Simulation summary

We ran DFT (r2SCAN) on β-tungsten disilicide (ε_[1-100] = -1%, uniaxial) (remark: without LO-TO splitting) and found that its highest optical phonon frequency at Γ is 425 cm-1. Experiment gives WSi2 (I4/mmm) a highest zone-centre phonon of 450 cm⁻¹ (film, Raman scattering).
When CrSi2 (chromium disilicide) (No. 139) is calculated with hybrid DFT (HSE06), the minimum optical phonon frequency ω_min at the Γ point (imaginary modes negative) is 318.4 cm-1.
We ran hybrid DFT (HSE06) on Nb2C (niobium subcarbide) (No. 164) (ε_[0001] = -1.2%, uniaxial) (remark: without LO-TO splitting) and found that its highest optical phonon frequency at Γ is 644 cm-1.
We ran DFT (PBEsol) on ScV2N2 (Immm) and found that its room-temperature resistivity is 21 micro-ohm cm.
We ran DFT (PBEsol) on AgOsO4 (No. 82) and found that its minimum optical phonon frequency ω_min at the Γ point (imaginary modes negative) is 51.76 cm-1.
When Ta2VCN2 (Pm) is calculated with r2SCAN+SOC, the formation energy is -0.9 eV per atom.
We ran DFT (PBEsol) on Hf2C (R-3m) and found that its electronic density of states near the Fermi level (within about 0.2 eV) is 0.542 states/eV per atom, its average band velocity magnitude at EF is 3.971 10⁵ m/s, its GH is 76.71 GPa, its Young's modulus (Voigt–Reuss–Hill average) is 196.2 GPa, its elastic stiffness constant C11 is 309.9 GPa and its elastic stiffness constant C12 is 73.63 GPa.
When CuV5 (No. 65) is calculated with DFT (PBEsol), the volume per atom is 13 Å³/atom.
We ran DFT (PBEsol) on YCaSi2 (No. 38) and found that its VRH Poisson's ratio is 0.210, its polycrystalline longitudinal sound velocity is 6.469 km s⁻¹, its aggregate shear-wave velocity VS is 3.920 km s⁻¹ and its θD^el is 461.6 K.
When Ti5W3 (P4/mmm) is calculated with PET-OMAD-S (machine-learned potential), the minimum optical phonon frequency ω_min at the Γ point (imaginary modes negative) is 42.26 cm-1.
We ran DFT (PBEsol) on ScRuGa (P-62m) and found that its volume per atom is 16 Å³/atom.
When 2H-copper gallium oxide (No. 194) is calculated with DFT (r2SCAN), the crystal density is 6.254 g/cc, the mean NN distance is 1.890 angstrom, the a is 2.973 angstrom, the length of lattice vector c is 11.46 angstrom and the minimum distance from Cu to any other atom is 1.856 angstrom. In the lab, CuGaO2 (R-3m) shows a density of 6.034 g/cm³ (X-ray).